{"compound": "magnesium germanium nitride (MgGeN₂)", "space_group": "P2₁/c, No. 14", "method": "PBE", "energy of formation [eV/atom]": -0.49}
{"compound": "PtCu₂Al", "space_group": "R3m, No. 160", "method": "LDA", "remark": "doubtful: it includes the strain energy of another functional's geometry", "energy of formation [eV/atom]": -0.41}
{"compound": "TiZn₂Ge", "space_group": "P4/mmm, No. 123", "method": "SevenNet-0 (machine-learned potential)", "energy of formation [eV/atom]": -0.34}
{"compound": "yttrium tantalate (YTaO₄)", "space_group": "P2₁/c, No. 14", "experimental value": "YTaO4 (M' monoclinic, P2/c): formation enthalpy = -2067 kJ/mol (powder, 298 K, oxide melt solution calorimetry with literature oxide enthalpies)", "method": "r2SCAN", "energy of formation [eV/atom]": -3.52}
{"compound": "IrRuCo₂", "space_group": "P4/mmm, No. 123", "method": "LDA", "remark": "doubtful: it includes the strain energy of another functional's geometry", "energy of formation [eV/atom]": 0.10}
{"compound": "HfWSi₄", "space_group": "P2/c, No. 13", "method": "PBEsol", "energy of formation [eV/atom]": -0.46}
{"compound": "VTaO₄", "space_group": "Cmc2₁, No. 36", "method": "PBEsol", "energy of formation [eV/atom]": -2.49}
{"compound": "ordered Si₃.₅Ge₀.₅C₃", "space_group": "Imm2, No. 44", "method": "PET-OMat-S (machine-learned potential)", "energy of formation [eV/atom]": -0.07}
{"compound": "MoIr", "space_group": "P3̄m1, No. 164", "method": "rSCAN", "energy of formation [eV/atom]": 0.11}
{"compound": "HfTaV₄", "space_group": "R3̄m, No. 166", "method": "TPSS", "remark": "doubtful: it includes the strain energy of another functional's geometry", "energy of formation [eV/atom]": -0.03}
{"compound": "LaPt₅", "space_group": "P6/mmm, No. 191", "method": "rev-vdW-DF2", "remark": "doubtful: it includes the strain energy of another functional's geometry", "energy of formation [eV/atom]": -0.74}
{"compound": "HfTeSe₂", "system": "two-dimensional crystal", "method": "SevenNet-l3i5 (machine-learned potential)", "energy of formation [eV/atom]": -0.92}
{"compound": "ordered Al₀.₅In₀.₅As", "space_group": "P3̄m1, No. 164", "method": "SevenNet-0 (machine-learned potential)", "remark": "doubtful: it includes the strain energy of another functional's geometry", "energy of formation [eV/atom]": 0.02}
{"compound": "HfSSe", "space_group": "R3m, No. 160", "method": "PBE+D3(BJ)", "energy of formation [eV/atom]": -1.32}
{"compound": "AuSbSe₂", "space_group": "P4mm, No. 99", "method": "PBE+D3(BJ)", "energy of formation [eV/atom]": 0.02}
{"compound": "V₂NiSi₆", "space_group": "Immm, No. 71", "method": "r2SCAN", "remark": "doubtful: it includes the strain energy of another functional's geometry", "energy of formation [eV/atom]": -0.21}